DFT-LDA run on rutile (TiO2), under +4.5% shear between [100] and [001] finished: calculated band gap = 1.82 eV [expt.: unstrained TiO2 (rutile, P42/mnm): band gap 3.05 eV]
GGA-PBE run on intermetallic Mn2CoPtNi12 (I4/mmm) (remark: doubtful: it includes the strain energy of another functional's geometry) finished: formation energy = -0.05 eV/atom